DFT results

Calculations on HfScIn [P4/nmm] with PBEsol yield a cell volume per atom of 23 Å^3/atom.
With r2SCAN, we obtain for ordered Y2Se0.5S2.5 [Cm] a cell volume per atom of 26 Å^3/atom.
With r2SCAN+D3(BJ)-ATM, we obtain for In3Al4As7 [R3m] a cell volume per atom of 25 Å^3/atom.
Calculations on ordered Cs0.5Rb1.5S [P-4m2] with PBEsol yield a cell volume per atom of 39 Å^3/atom.
With PBEsol, we obtain for Mg2AgInTe4 [I-42m] a cell volume per atom of 33 Å^3/atom.
Calculations on C3Si4Ge7 [R3m] with PET-MAD-S 1.6 (machine-learned potential) yield a cell volume per atom of 17 Å^3/atom.
With PET-OMAD-S (machine-learned potential), we obtain for cotunnite-type PbBr2 (under 2 GPa) a cell volume per atom of 28 Å^3/atom. When PbBr2 (Pnma) at ambient pressure is measured, the volume is 30.34 Å³/atom (diffraction).
Calculations on ordered Ge0.25Sn0.625Si0.125 [Cmm2] (biaxial ε∥ = +3%, (001) plane) with SevenNet-0 (machine-learned potential) yield a cell volume per atom of 33 Å^3/atom.
With r2SCAN, we obtain for 10H-SiC [P3m1] (at 4 GPa) a cell volume per atom of 10 Å^3/atom. Measurements on SiC (P3m1) at ambient pressure find a volume of 10.34 Å³/atom (diffraction).
With PBEsol, we obtain for TiSiC2 [R3m] (under 3 GPa) a cell volume per atom of 11 Å^3/atom.
With AM05, we obtain for CuS2 [Pnnm] a cell volume per atom of 16 Å^3/atom. Measurements on CuS2 (P21) find a volume of 15.46 Å³/atom (293 K, diffraction).
With OFR2, we obtain for Ba2AgAuAs2 [P-6m2] a cell volume per atom of 27 Å^3/atom.